DFT results

## Mo [Im-3m], (001) surface plane, 9.5 Å film
DFT-LDA results
density of states N(E) averaged over approximately EF ± 0.2 eV: 0.956 states/eV per atom

## NiPd [R-3m], (10-10) surface plane, 4.6 Å film
DFT-LDA results
density of states N(E) averaged over approximately EF ± 0.2 eV: 1.783 states/eV per atom
DOS spin polarization near EF: -75.74 %
maximum site-projected spin moment: 0.927 Bohr magnetons

## Fe2CoCu [Pmmm], (110) surface, 8.3 Å film
revPBE results
density of states N(E) averaged over approximately EF ± 0.2 eV: 1.014 states/eV per atom
DOS spin polarization near EF: -65.21 %
maximum site-projected spin moment: 2.768 Bohr magnetons

## W [Im-3m], (110) surface plane, 4.5 Å film
DFT (PBE) results
density of states N(E) averaged over approximately EF ± 0.2 eV: 1.001 states/eV per atom

## B19 AuTi, (110) surface plane, 6.1 Å film
DFT (PBEsol) results
density of states N(E) averaged over approximately EF ± 0.2 eV: 1.090 states/eV per atom
DOS spin polarization near EF: 22.32 %
maximum site-projected spin moment: 0.898 Bohr magnetons

## L10 NiPt [P4/mmm]
DFT (PBEsol) results
density of states N(E) averaged over approximately EF ± 0.2 eV: 1.506 states/eV per atom
DOS spin polarization near EF: -55.32 %
maximum site-projected spin moment: 0.774 Bohr magnetons
measured: Ni0.5Pt0.5 (alloy, Fm-3m): ordered moment = 0.28 μB (for Ni, magnetic diffuse neutron scattering)

## AlCoNi [P3m1]
DFT (PBE) results
density of states N(E) averaged over approximately EF ± 0.2 eV: 1.039 states/eV per atom
average Fermi velocity: 2.153 10⁵ m/s
DOS spin polarization near EF: -37.08 %
maximum site-projected spin moment: 1.164 Bohr magnetons

## δ′-NTi₂, (001) surface plane, 8.8 Å film
optB86b-vdW results
density of states N(E) averaged over approximately EF ± 0.2 eV: 0.558 states/eV per atom